Simulation summary

| Crystal | Symmetry | Case | Theory | Result | experimental value |
|---|---|---|---|---|---|
| In | I4/mmm | +1.5% biaxial strain in the (110) plane, other dimensions held | r²SCAN | electron-phonon coupling constant λ 1.428; electronic mean free path at room temperature 6.209 nm | unstrained In (I4/mmm): electron–phonon coupling constant = 0.805 (inversion of superconducting tunnelling spectra) |
| VRuSi (vanadium ruthenium silicide) | #216 | - | PET-OMAD-S (machine-learned potential) | isotropic aggregate VP 6.187 km/s; transverse elastic wave velocity in the polycrystal 2.428 km/s; Debye temperature from elastic constants 331.9 K | - |
| NaInSe2 (sodium indium selenide) | #166 | (0001) in-plane biaxial strain of +1.2% | PBEsol | modulus of rigidity (Hill average) 24.03 GPa; Young's modulus (Voigt–Reuss–Hill average) 59.84 GPa; elastic stiffness c11 81.79 GPa; elastic stiffness c12 27.63 GPa; elastic stiffness c13 20.96 GPa | - |
| galena (PbS) | Fm-3m | - | LDA | K0 65 GPa | bulk modulus = 51 GPa (alpha, rock salt (B1), angle-dispersive powder XRD in DAC) |